[HSE06] chalcopyrite ZnGeP2 in I-42d, +3.38% shear strain between [100] and [001]: theoretical lowest direct bandgap = 1.953 eV [measured: unstrained ZnGeP2 (chalcopyrite, I-42d): smallest direct gap 2.37 eV (298 K)]
[r2SCAN+rVV10] K₂NaInI₄ in P2/m: theoretical lowest direct bandgap = 3.133 eV
[PBE0] LaAuOS in Cmme: theoretical lowest direct bandgap = 2.401 eV
[B3LYP] delafossite YCuO2 in R-3m: theoretical lowest direct bandgap = 4.717 eV
[mBEEF] beta-cristobalite silica in I4̄2d, +2% uniaxial strain along [100]: theoretical lowest direct bandgap = 6.234 eV [measured: unstrained SiO2 (P42/mnm): optical gap 8.75 eV (single crystal, 290 K, optical absorption threshold)]
[LMBJ] ordered Ga₀.₅Al₀.₅N in R3m, -1% biaxial strain in the (10-10) plane: theoretical lowest direct bandgap = 3.743 eV
[M08-SO] CdZnIn₄O₈ in R3m, +1.6% biaxial strain in the (0001) plane, other dimensions held: theoretical lowest direct bandgap = 4.677 eV
[RS-DDH] Ca3BSbO3 in P63/mmc: theoretical lowest direct bandgap = 3.635 eV
[HSE06+D3(BJ)] ScAs₃Se₆ in R3m: theoretical lowest direct bandgap = 1.109 eV
[HISS] Ba₄BiAs₃O₁₀ in P1: theoretical lowest direct bandgap = 4.037 eV
[PBE0-1/3] CsYCdCl6 in P312, on the lattice of CsYCdBr6: theoretical lowest direct bandgap = 6.718 eV
[HSE12] Mg₂Cd₂ZnTe₅ in R3m, +1.12% shear strain between [0001] and [1-100]: theoretical lowest direct bandgap = 2.316 eV
[EV93] RbK3Zn2As2H2 in Pm, -3.6% uniaxial strain along [001]: theoretical lowest direct bandgap = 2.289 eV
[HSE06] MgNb2O6 in C2/m, on the lattice of MgV2O6: theoretical lowest direct bandgap = 5.756 eV [measured: unstrained MgNb2O6 (Pbcn): optical gap 4.2 eV (single crystal, 15 K, optical absorption edge)]
[BLYP] barium metatantalate in P3̄1m, -0.8% biaxial strain in the (0001) plane: theoretical lowest direct bandgap = 4.376 eV [measured: unstrained BaTa2O6 (tetragonal, P4/mbm): band gap 3.8 eV]
[CAM-B3LYP] La2Zr2O5Te2 in I4/mmm: theoretical lowest direct bandgap = 4.514 eV
[LDA] scandium arsenate in I4₁/a: theoretical lowest direct bandgap = 3.853 eV
[HSE06] Mg₂PbSiSb₄ in I4̄: theoretical lowest direct bandgap = 0.855 eV, harmonic average of the effective mass of holes over crystal directions = 0.155 m_e
[B3LYP] Al₃As₂Sb in P3m1, at 1 GPa: theoretical lowest direct bandgap = 1.691 eV
[r²SCAN] MgGa2GeO6 in R3: theoretical lowest direct bandgap = 4.046 eV
[RS-DDH+SOC] PbZn₄Se₂Te₃ in R3m, on the lattice of CdZn4Se2Te3: theoretical lowest direct bandgap = 1.446 eV
[B1WC] lithium rubidium sulfate in F4̄3m: theoretical lowest direct bandgap = 6.745 eV
[B3PW91] ordered GeS₀.₅Te₀.₅ in Cm, +1% biaxial strain in the (100) plane: theoretical lowest direct bandgap = 1.294 eV
[HSE06] Cd₂OS in P3m1, at 0.5 GPa: theoretical lowest direct bandgap = 0.580 eV
[HSE06] K₄NiP₂S₈ in P1̄: theoretical lowest direct bandgap = 3.079 eV
[GGA-PBEsol] KBiSeTe in R3m: theoretical lowest direct bandgap = 1.300 eV
[HSEsol+SOC] Mg₂HgZn₂O₅ in R3m: theoretical lowest direct bandgap = 1.218 eV, harmonic average of the effective mass of holes over crystal directions = 1.172 m_e
[HSE06] Ag₂ZnSiO₄ in Pc: theoretical lowest direct bandgap = 2.300 eV
[LDA (VWN)] ZrSn2S5Se in P3m1: theoretical lowest direct bandgap = 1.044 eV
[HSE06] CuScTe₂ in R3m: theoretical lowest direct bandgap = 1.752 eV, harmonic average of the effective mass of holes over crystal directions = 0.468 m_e
[DSH] PS2 in C2: theoretical lowest direct bandgap = 3.420 eV
[HSE06] ordered InP₀.₇₅As₀.₂₅ in P3m1, +1.6% uniaxial strain along [0001]: theoretical lowest direct bandgap = 0.908 eV, elastic strain energy = 2.421 meV per atom, σ_uniaxial (tensile > 0) = 1.840 GPa